Computed values

monoclinic Mo3 S2 Se1 Te3 in Cm, monoclinic, 6 GPa | HSE06+D3(BJ) | calculated minimum direct band gap 1.327 eV
tetragonal As1 Ga4 P2 Sb1 in I-4, tetragonal | GFN1-xTB (tight binding) | B_0 63 GPa
orthorhombic Au1 Mo1 Pt1 Ta1 in Pmmm, orthorhombic, keeping the TaMoRhPt lattice | LDA | DOS within ~0.2 eV of E_F 0.957 states/eV per atom | Fermi velocity averaged over the Fermi surface 3.508 10⁵ m/s
zinc-blende BP in F-43m, cubic, under biaxial strain of -1.2% in the (111) plane | GW (G0W0@PBE) | calculated electronic band gap 1.9 eV [experiment: unstrained BP (F-43m): band gap 2.1 eV]
cubic Bi1 Ir1 S1 in P2_13, cubic | HSE06 | calculated electronic band gap 1.5 eV
hexagonal Eu1 Si1 Zn1 in P6_3/mmc, hexagonal | HISS | magnetization M 2.3 μB per atom
stannite Cu2CdSiTe4 in I-42m, +1% biaxial strain in the (001) plane | B3LYP+SOC | volume 30 Å^3/atom
powellite (CaMoO4), under biaxial strain of +1% in the (001) plane | r²SCAN | ε_s 11 [experiment: unstrained CaMoO4 (I41/a): static permittivity 9.5 (ceramic, microwave frequency, sintered with Y2O3-Li2O aid)]
CsSiO6I in P312 | PBE0+SOC | volume 16 Å^3/atom
tetragonal As1 In4 N2 P1 in I-4, tetragonal | HSE06 | calculated minimum direct band gap 0.318 eV
cubic ordered Mg0.5Cd0.5Pd in Fm-3m, cubic | r²SCAN | DOS within ~0.2 eV of E_F 0.392 states/eV per atom | Fermi velocity averaged over the Fermi surface 8.524 10⁵ m/s | orientationally averaged unscreened plasma frequency 7.432 eV | product of resistivity and electron mean free path, averaged over directions 8.767 10⁻¹⁶ Ω m²
orthorhombic Au1 Cu1 Sr2 in Amm2, orthorhombic | PBEsol | lowest Γ-point phonon frequency excluding acoustic modes (imaginary reported as negative) 83.62 cm^-1 | λ 0.213 | conduction-electron mean free path at 300 K 12.65 nm
orthorhombic Ni5 Sn1 in Cmmm, orthorhombic | PBEsol | lowest Γ-point phonon frequency excluding acoustic modes (imaginary reported as negative) 138.9 cm^-1
monoclinic As3 Be1 Cd1 Sb1 Sn2 in Cm, monoclinic | r2SCAN+D3(BJ) | volume 26 Å^3/atom
trigonal C4 Mo1 Nb1 Si2 in P3m1, trigonal, 4 GPa | r²SCAN | cell length a 3.141 angstrom | length of lattice vector c 11.01 angstrom | crystal density 5.172 g/cc | mean NN distance 1.933 angstrom | Nb-site bond length averaged over the 4 nearest neighbours 2.058 angstrom
trigonal Ba1 O6 Te1 W1 in P3, trigonal | PBEsol | G_H 19.19 GPa | VRH Young's modulus 51.03 GPa | C11 109.8 GPa | C12 80.96 GPa | C13 27.17 GPa
tetragonal B2 Cu1 Pt1 Rh4 Sc2 in I4/mmm, tetragonal | HSE06 | calculated electronic band gap 0.0 eV
trigonal Ga2 Mg1 Ru2 Zn1 in P-3m1, trigonal | PBEsol | basal-plane ρλ 10.45 10⁻¹⁶ Ω m² | ρλ along the c-axis 30.91 10⁻¹⁶ Ω m² | Poisson's ratio ν_H in the Hill approximation 0.366 | polycrystalline longitudinal sound velocity 4.987 km s⁻¹ | v_t (polycrystal) 2.291 km s⁻¹ | Debye temperature (elastic) 317.9 K
LaTaNbIr2 in F222 | HISS | calculated electronic band gap 0.0 eV
rhombohedral Lu1 O6 Sc3 in R3, rhombohedral | MACE-MPA-0 (machine-learned potential) | G_H 82.17 GPa | VRH Young's modulus 211.2 GPa | C11 296.7 GPa | C12 135.9 GPa | C13 97.70 GPa | C33 235.6 GPa
triclinic Cl1 Lu1 Mo1 O4 in P-1, triclinic, under biaxial strain of +1% in the (001) plane | optPBE-vdW | energy difference ΔE with respect to the unstrained lattice 1.419 meV/atom | mean in-plane normal stress in the tension-positive convention 1.481 GPa
CsNa4H5 in C2/m | SOGGA (remark: doubtful: it includes the strain energy of another functional's geometry) | heat of formation -0.1 eV per atom
orthorhombic Al2 As3 Ga1 in C222_1, orthorhombic | GFN1-xTB (tight binding) | G_H 28.62 GPa | VRH Young's modulus 74.57 GPa | Poisson's ratio ν_H in the Hill approximation 0.303 | Vickers hardness H_V from an empirical formula 4.321 GPa | polycrystalline longitudinal sound velocity 4.852 km s⁻¹ | v_t (polycrystal) 2.580 km s⁻¹
rhombohedral Ag3 N1 O3 Se1 in R3c, rhombohedral | r2SCAN+rVV10 | volume 15 Å^3/atom
tetragonal O2 Zr1 in P4_2/nmc, tetragonal | PET-OMAD-S+D3(BJ) (machine-learned potential) | volume 11 Å^3/atom [experiment: volume 11.13 Å³/atom (diffraction)]
tetragonal As4 Be2 Si1 Sn1 in I-4, tetragonal, +1.6% biaxial (110) strain at constant perpendicular cell length | HISS | calculated electronic band gap 1.6 eV
monoclinic B2 Cu2 S1 Te3 in C2, monoclinic | PET-OMat-S (machine-learned potential) | lowest Γ-point phonon frequency excluding acoustic modes (imaginary reported as negative) 55.98 cm^-1
monoclinic Al1 Ga3 N1 P3 in Pm, monoclinic | TM (remark: doubtful: the cell isn't fully relaxed) | heat of formation -0.4 eV per atom
tetragonal Pt1 Ru1 in P4/nmm, tetragonal | LDA | volume 14 Å^3/atom
MnSF in P3m1 | LDA (remark: not the ground state) | magnetization M 1.3 μB per atom
rhombohedral KNbO3 in R3m, +4.5% uniaxial strain along [11-20] | HSE06 | calculated electronic band gap 3.7 eV
monoclinic ordered MoSi0.75Ge0.25 in C2/m, monoclinic | HSE06 | calculated electronic band gap 0.0 eV